We ran r2SCAN on ordered Sc4.5Al1.5N [P-3m1] and found that its V/N is 18.5 A^3/atom.
When ReSr2NaN4 [P2_1/m] is calculated with r2SCAN, the V/N is 16.2 A^3/atom.
We ran r2SCAN on Np3BiNa4S8 [R-3m] and found that its V/N is 24.1 A^3/atom.
When Ir3NiCa2Sb4 [P-4m2] is calculated with r2SCAN, the V/N is 21.2 A^3/atom.
We ran r2SCAN on Nb2GeB [P6_3/mmc] and found that its V/N is 14.9 A^3/atom.
When MoLiCs2Br6 [Fm-3m] is calculated with r2SCAN+U+rVV10, the V/N is 30.8 A^3/atom.
We ran r2SCAN on Pt3V12As [Pmmm] and found that its V/N is 13.6 A^3/atom.
We ran r2SCAN on Pt6Ca2Ge [C2/m] and found that its V/N is 18.0 A^3/atom.
When Sn5Na2Br12 [C2/m] is calculated with r2SCAN+rVV10, the V/N is 33.5 A^3/atom.
We ran r2SCAN+rVV10 on YTmRb2S4 [P2/m] and found that its V/N is 26.5 A^3/atom.
We ran r2SCAN on Y5Si4 [P41212] and found that its V/N is 23.4 A^3/atom.
We ran r2SCAN on MnFe6Co [R-3m] and found that its V/N is 12.0 A^3/atom.
We ran r2SCAN on FeMnTa6 [I4/mmm] and found that its V/N is 16.2 A^3/atom.
When Ni2Te3 [R-3m] is calculated with r2SCAN+rVV10, the V/N is 20.9 A^3/atom.
When PuAg2LiO4 [P2/m] is calculated with r2SCAN+U, the V/N is 14.4 A^3/atom.
We ran r2SCAN on Cs3NaRe6(CN)6Se8 [Pmn21] and found that its V/N is 23.7 A^3/atom.
We ran r2SCAN on LaCa5N4 [C2/m] and found that its V/N is 20.5 A^3/atom.
When Y4MgCr3O12 [P-1] is calculated with r2SCAN+U, the V/N is 11.0 A^3/atom.
When NiPd3O6 [Cmmm] is calculated with r2SCAN+U, the V/N is 10.9 A^3/atom.
We ran r2SCAN+rVV10 on Cs3HBr2 [P-3m1] and found that its V/N is 41.6 A^3/atom.
We ran r2SCAN on In2Zn2CaBa [P-3m1] and found that its V/N is 27.3 A^3/atom.
We ran r2SCAN+rVV10 on PuNpCsCl6 [C2/c] and found that its V/N is 36.8 A^3/atom.
When Rh3Fr2Se4 [Fmmm] is calculated with r2SCAN+rVV10, the V/N is 28.3 A^3/atom.
When KMnF3 [Imma] is calculated with r2SCAN+U, the V/N is 14.7 A^3/atom. When KMnF3 (Pm-3m) is measured, the volume is 14.68 Å³/atom (240 K, diffraction).
When C10H10Br2N2O3 [P-1] is calculated with r2SCAN+rVV10, the V/N is 10.7 A^3/atom.
We ran r2SCAN on Al28V [I-43m] and found that its V/N is 16.2 A^3/atom.
When Sc6AuZn5 [Cmmm] is calculated with r2SCAN, the V/N is 18.6 A^3/atom.
We ran r2SCAN on K2SrTiO4 [Pmn21] and found that its V/N is 19.4 A^3/atom.
When MnCrTi3(PO4)6 [P1] is calculated with r2SCAN+U, the V/N is 12.6 A^3/atom.
When VBa2S3F2 [Pnma] is calculated with r2SCAN, the V/N is 23.1 A^3/atom.
We ran r2SCAN on Ca2LaPtO6 [P21/c] and found that its V/N is 13.7 A^3/atom.
When AuSc2Si [Amm2] is calculated with r2SCAN, the V/N is 19.6 A^3/atom.